K2MoN4Zr in I-4 by r²SCAN => net moment 0.00 μB per atom
CaN2Sn2 in P-3m1 by HSE06 => calculated least direct gap 2.20 eV, density 5.62 g/cm³, energy above competing phases 96 meV/atom
Ga4Ni3Si3 in Im-3m by a learned potential, quasi-harmonic to first order, on a structure that the potential relaxed and DFT didn't => thermal expansion along c at 300 K by a learned potential 16.2 10⁻⁶/K
CdLi2Sc in Fm-3m by r²SCAN => volume 18.3 Å³ per atom
CaCd5Li2Mg2 in P4/mmm by PBEsol => volume 20.4 Å³ per atom
Ba2CuP2Pt in Pmm2 by PBEsol => calculated band gap 0.00 eV
BaMg2F6 in P4/mmm by r²SCAN => density 3.84 g/cm³, energy above competing phases 44 meV/atom, cohesive energy 5.11 eV/atom
CsF4Lu in Cmcm by r²SCAN => energy of formation -3.91 eV per atom
AlInSe2 in R3m by r2SCAN+rVV10 => calculated band gap 1.41 eV
La4OTe4 in P-43m, element: La by r2SCAN+rVV10 => field gradient Vzz at La -14.48 10²¹ V/m², asymmetry η of the gradient at La 0.00, quadrupole coupling of ¹³⁹La 72.13 MHz, frequency of ¹³⁹La's highest NQR line 15.46 MHz
CoH6ISr2 in R3m by HSE06 => calculated band gap 4.36 eV
Cl6K2Sn in R-3 by r2SCAN+rVV10 => density 2.81 g/cm³, energy above competing phases -118 meV/atom, cohesive energy 3.26 eV/atom [measured: Cl6K2Sn (cubic, Fm-3m): density 2.71 g/cm³]
CaNaP in P-62m by r2SCAN+rVV10 => energy of formation -0.88 eV per atom
BaHO3P in R3m by r2SCAN+rVV10 => lowest optical vibration at Γ -30 cm⁻¹, highest vibration at Γ, with the longitudinal shift 2651 cm⁻¹
LiAsF6 in R-3 by r²SCAN => density 3.53 g/cm³, energy above competing phases -133 meV/atom, cohesive energy 3.80 eV/atom
Ni2MnAl in Fm-3m by r²SCAN => largest atomic moment 3.63 μB, magnetisation 1.16 T, size of the spin polarisation at Fermi level 56 %, lead of parallel spins over the best other order 48 meV per magnetic atom
C4CaN4S4Zn in P-1 by r²SCAN => electronic permittivity 3.18, lowest optical vibration at Γ -48 cm⁻¹, highest vibration at Γ, with the longitudinal shift 2217 cm⁻¹
Br4InK in Pnna by HSE06 => calculated least direct gap 4.10 eV
CrFLi2O2 in P-3m1 by derived from harmonic phonons (r2SCAN+U, with PBEsol+U's Born charges) => harmonic heat capacity per volume at 298 K by r2SCAN+U 3.68 MJ/(m³·K)
BaCaS2 in R-3m by r²SCAN => energy of formation -2.39 eV per atom
Cd3LiMgP3 in Cm by r2SCANh => volume 21.2 Å³ per atom
F6NaSb in Fm-3m by r2SCAN+rVV10 => volume 17.6 Å³ per atom [measured: volume 17.13 Å³/atom (diffraction)]
CaPd2Sc in P4/mmm by r²SCAN => share of sunlight that a flat surface absorbs 35 %, plasmonic quality −ε1/ε2 at 350 nm 0.00, reflectance at 350 nm 24 %, transmittance of daylight through a film 10 nm thick 50 %, contrast of the reflectance between polarisations at 350 nm 4 points, ratio of the second-greatest to the greatest of the three principal plasma energies 0.97
CsCl-type OsSi by phonons alone in r2SCAN, at 300 K => mean free path of electrons at 300 K 38.5 nm
Li3Pd2Pt in P-3m1 by PBEsol => resistivity at 300 K of a square wire 8 nm wide 8.0 μΩ cm
BeF4Li2 in Pnma by r2SCAN+rVV10 => calculated band gap 9.53 eV
InO6Pb2Ta in R3 by r²SCAN => volume 13.9 Å³ per atom
LaRuN2 in P4/mmm by r²SCAN => net moment 0.00 μB per atom
AlCuS4Zn2 in I-4 by r²SCAN => density-of-states mass of the electrons 0.225 mₑ, electron mass in the lightest direction 0.225 mₑ, electron mass in the heaviest direction 0.248 mₑ, electrons' distance to the next band at their edge 0.75 eV, density-of-states mass of the holes 3.111 mₑ, hole mass in the lightest direction 1.289 mₑ
LiTc3Pd2 in P-6m2 by isotropic Eliashberg theory in PBEsol => superconducting temperature by isotropic Eliashberg theory 9.4 K
MgTi4C2S in P-6m2 by r²SCAN => phonon-limited resistivity at 300 K along the best direction 18.63 μΩ cm, ratio of the highest to the lowest resistivity by direction 3.87, phonon-limited resistivity at 77 K by Ziman's formula in r2SCAN 2.29 μΩ cm, Drude lifetime of the electrons at 300 K in r2SCAN 21.0 fs, plasma energy in r2SCAN 3.07 eV, resistivity at 300 K of a square wire 8 nm wide in r2SCAN 30.7 μΩ cm
Au3Si in Pnma by r²SCAN => density 14.65 g/cm³, energy above competing phases 97 meV/atom, cohesive energy 3.66 eV/atom, states at Fermi level 0.29 per eV per atom